First-principles data

DFT-LDA predicts that AgMg2AlTe4 in #121 (pressure: 1.5 GPa) has a calculated electronic band gap of 1.69 eV. hybrid DFT (HSE06) predicts that antiperovskite Mg3NSb has a calculated smallest direct gap of 1.567 eV. Experimentally, Mg3NSb (Pm-3m) has a smallest direct gap of 1.3 eV (film, 295 K, optical absorption onset). PET-MAD-S 1.6 (machine-learned potential) predicts that CsRbGe2F6 in #6 has a bulk elastic modulus of 16 GPa. PET-MAD-S 1.6 (machine-learned potential) gives Al5P4Sb in #160 a G_H of 40.26 GPa, a VRH Young's modulus of 101.9 GPa, an elastic stiffness constant C11 of 129.2 GPa, an elastic stiffness constant C12 of 45.44 GPa, an elastic stiffness constant C13 of 38.23 GPa and an elastic stiffness constant C33 of 151.6 GPa. PET-MAD-S 1.6 (machine-learned potential) predicts that Al2GeSi in Cm (remark: doubtful: the cell is unstable against strain in DFT) has a bulk elastic modulus of 81 GPa. DFT (r2SCAN) predicts that SnSi2 in #141 has a frequency of the lowest Γ-point optical mode (negative values denote imaginary frequencies) of 73.66 cm^-1, a mean phonon thermal conductivity κ_ph at a temperature of 300 K of 46.84 W/(m·K), a lattice thermal conductivity κ_⊥ (normal to c) at room temperature of 54.01 W/(m·K), a c-axis lattice thermal conductivity at room temperature of 32.51 W/(m·K) and a directionally averaged lattice thermal conductivity at room temperature without isotope scattering of 54.68 W/(m·K). DFT (PBEsol) gives Mn3V2O8 in P-1 (on the lattice of Zn3V2O8) a total magnetic moment per atom of 1.15 Bohr magnetons per atom. BEEF-vdW gives scandium oxybromide in #74 a formation energy per atom of -2.78 eV atom⁻¹. SevenNet-l3i5 (machine-learned potential) predicts that Hf2Zr2As in #164 has an atomic volume of 22.9 Å³ per atom. DFT (r2SCAN) predicts that La5Ta2O12 in #12 (remark: doubtful: a missing or small moment may come from starting with too little spin, or none) has a N(E) within ~0.4 eV of E_F of 0.093 states/eV per atom. MACE-MPA-0 (machine-learned potential) gives Nb3Ru2Mo4 in #164 an elastic stiffness constant C44 of 84.30 GPa, a ν_VRH of 0.373, a longitudinal wave speed c_L in a polycrystal of 6.165 km s⁻¹, a transverse acoustic velocity v_T in polycrystalline form of 2.778 km s⁻¹ and a Debye temperature from elastic constants of 369.4 K. DFT (r2SCAN) gives LuScIn2N4 in P2/m a hole effective mass (harmonic mean over directions) of 0.422 m_0.